compound	space group	case	functional	remark	ionization potential [eV]	observed
orthorhombic Zn2HgS3	Imm2, orthorhombic	(100)-oriented surface, 3.9 Å slab	HSE06	-	6.56	-
monoclinic TaSrF7	P21/m, monoclinic	(010)-oriented surface, 14.4 Å slab	HSE12s	-	11.46	-
monoclinic MgGeO3	P21/m, monoclinic	ultrathin sheet, 2 ML	mTASK	-	8.22	-
In4AlAs3Sb2	R3m	(11-20) surface, 8.7 Å film	optPBE-vdW	-	4.99	-
CaCdI4	C2/m	sheet, 2 layers	HSE06+D3	-	7.23	-
rhombohedral RbBrF2	R-3m, rhombohedral	(11-20)-oriented surface, 9.1 Å slab	HSE06	-	7.05	-
monoclinic TaTiO4	P2/c, monoclinic	(001)-oriented surface, 5.0 Å slab	r2SCAN	-	4.19	-
pseudobrookite TiSc2O5	-	(001)-oriented surface, 5.0 Å slab	PBEsol	-	4.97	-
tetragonal ZnHg2Te3	I-4m2, tetragonal	(100)-oriented surface, 11.2 Å slab	PBEsol	-	4.88	-
bowieite (Rh2S3)	-	(010)-oriented surface, 6.0 Å slab	HISS	-	6.21	-
hexagonal TeAsCl	P63mc, hexagonal	ultrathin sheet, 2 ML	rVV10	doubtful	7.30	-
NdBr3	Cmcm	sheet, 2 layers	HSE06+D3(BJ)	-	7.57	-
tetragonal PbCs2Cl2Br2	I4/mmm, tetragonal	(001)-oriented surface, 8.9 Å slab	r2SCAN+SOC	-	5.16	-
orthorhombic InCaClBr2	Cmcm, orthorhombic	(100)-oriented surface, 8.5 Å slab	r2SCAN	-	5.76	-
tetragonal ZnSb2	P43212, tetragonal	(100)-oriented surface, 8.9 Å slab	HSE06	-	5.24	-
BaCuBSe3	C2/m	(001) surface, 14.1 Å film	SCAN+rVV10	-	4.49	-
monoclinic MoW2Ta2S10	Cm, monoclinic	ultrathin sheet, 1L	optB88-vdW	-	5.84	-
monoclinic GaSn2CuO4	C2/m, monoclinic	(100)-oriented surface, 5.6 Å slab	mBEEF	-	4.82	-
orthorhombic ZrCa2O4	Pbam, orthorhombic	(010)-oriented surface, 9.8 Å slab	SCAN+rVV10	-	5.26	-
MgHgS2	Pna21	(100) surface, 7.1 Å film	PBEsol	-	6.12	-
monoclinic HgC4N2H4Br2	C2/m, monoclinic	(100)-oriented surface, 6.0 Å slab	MS2	-	5.85	-
tetragonal In5P4As	I-4, tetragonal	(100)-oriented surface, 18.7 Å slab	HLE16	-	5.44	-
TlAcI	-	ultrathin sheet	PBEsol	-	3.96	-
ceria (CeO2)	Fm-3m, cubic	(111)-oriented surface, 9.3 Å slab	r2SCAN	-	6.55	CeO2 (Fm-3m): ionisation energy = 7.55 eV (film, (111) face, photoelectron spectroscopy)